Simulation summary

formula & space group & system & theory & remark & result & experimental value \\
\hline
monoclinic Mo$_2$W & C2/m, No. 12 & (010) face, 8.9 Å thin film & PBEsol & - & mean distance to the closest neighbouring atom 2.649 Å; film thickness t from the outermost nuclear positions 6.513 Å; smallest interatomic separation 2.646 Å & - \\
rhombohedral NiCo$_3$Fe$_2$O$_8$ & R$\bar{3}$m, No. 166 & - & PBE & doubtful & V/N 9.9 Å3/atom & - \\
periclase (magnesia) & - & substitutional copper on the magnesium site ($\mathrm{Cu_{Mg}}$), site fraction 1/16 & PBEsol+U & - & total spin magnetic moment of the cell 1 μ_B; largest atomic spin magnetic moment 0.540 μ_B & - \\
Cu3Au-type PtCu$_3$ & - & (111) face, 6.4 Å thin film & PBEsol & - & surface energy 1.74 J/m² & - \\
rhombohedral lithium gallium sulfide & R3m, No. 160 & neutral gallium vacancy ($\mathrm{V_{Ga}}$), periodic cell with 28 atoms & PBE+D3(BJ) & doubtful: the moment doesn't fit the electron count, so bands are partly filled on this k-mesh & total spin magnetic moment of the cell 1.224 μ_B; largest atomic spin magnetic moment 0.584 μ_B & - \\
orthorhombic VBiN$_2$F$_2$ & Cmmm, No. 65 & (010) face, 7.5 Å thin film & PBE & - & mean distance to the closest neighbouring atom 2.006 Å; film thickness t from the outermost nuclear positions 7.176 Å; smallest interatomic separation 1.837 Å & - \\
cubic In$_4$HgZnS$_8$ & F$\bar{4}$3m, No. 216 & - & PBE & - & density ρ 5.028 g/cm^3; mean distance to the closest neighbouring atom 2.538 Å; length of lattice vector a 10.90 Å; average bond length from Zn to its 4 closest atoms 2.452 Å; average bond length from Hg to its 4 closest atoms 2.553 Å & - \\
hexagonal PtSrAs & P6$_3$/mmc, No. 194 & - & optB88-vdW & doubtful & density of states N(E) averaged over approximately E$_F$ ± 0.4 eV 0.503 states/eV per atom & - \\
4H-zinc sulphide & - & (11$\bar{2}$0) face, 9.5 Å thin film & LDA & doubtful: it includes the strain energy of another functional's geometry & surface energy 0.63 J/m² & - \\
orthorhombic AlGa$_3$P$_3$Sb & Pmm2, No. 25 & - & PBEsol & - & V/N 22.1 Å3/atom & - \\
orthorhombic ZnHg$_2$STe$_2$ & Imm2, No. 44 & - & SevenNet-0 (machine-learned potential) & without LO-TO splitting & maximum zone-center phonon frequency (no LO-TO splitting) 215 cm⁻¹ & - \\
δ-titanium dihydride & - & (110) face, 10.8 Å thin film & r2SCAN & doubtful: it includes the strain energy of another functional's geometry & surface energy 1.76 J/m² & - \\
monoclinic PtIrSi$_2$ & P2$_1$/m, No. 11 & (001) face, 6.0 Å thin film & SevenNet-0 (machine-learned potential) & - & surface energy 0.75 J/m² & - \\
ZrZn & Pmma & - & MACE-MPA-0 (machine-learned potential) & - & V/N 18.6 Å3/atom & ZrZn (Pm-3m): volume 18.56 Å³/atom (diffraction) \\
tetragonal Sn$_2$CaMg$_2$S$_5$ & I4/mmm, No. 139 & (100) face, 4.0 Å thin film & PBE & - & surface energy 0.27 J/m² & - \\
trigonal TiZrO$_2$ & P321, No. 150 & - & PBEsol & doubtful: it includes the strain energy of another functional's geometry & enthalpy of mixing ΔH$_{mix}$ from the P$\bar{6}$2m end members TiO and ZrO 42.76 meV atom⁻¹ & - \\
wurtzite AlP & P63mc & - & PBE & - & formation enthalpy -0.63 eV/atom & AlP (F-43m): formation enthalpy -166.5 kJ/mol (single crystal, 298 K) \\
AgC & P63/mmc & - & PBEsol & - & calculated band gap 0.00 eV & - \\
rock-salt NaCl & - & (001) face, 14.0 Å thin film & MS2 & - & ionization energy 6.98 eV & NaCl (Fm-3m): ionisation energy 9 eV \\
cubic molybdenum & Im$\bar{3}$m, No. 229 & (001) face, 4.7 Å thin film & MEAM (force field) & - & surface energy 3.06 J/m² & Mo (bcc, Im-3m): mean surface energy 2.2 J/m² \\
Cs4Mg2SbAsI2 & P1 & - & LDA & - & V/N 41.6 Å3/atom & - \\
tetragonal Ba-122 & I4/mmm, No. 139 & neutral barium vacancy ($\mathrm{V_{Ba}}$), periodic cell with 25 atoms & PBE & doubtful & mean outward displacement of first-shell atoms from the defect site -0.024 Å; largest displacement magnitude among host-lattice atoms 0.165 Å & - \\
monoclinic SnGeSb$_2$Te$_5$ & Cm, No. 8 & (010) face, 6.1 Å thin film & PBEsol & - & surface energy 0.18 J/m² & - \\
orthorhombic Sn$_2$S$_3$Te & Ima2, No. 46 & neutral sulfur vacancy ($\mathrm{V_{S}}$) (site 1 of 2), 24 atoms per supercell, pure elements as reference & PBE+D3 & doubtful: it includes the strain energy of another functional's geometry & defect formation energy 1.28 eV & - \\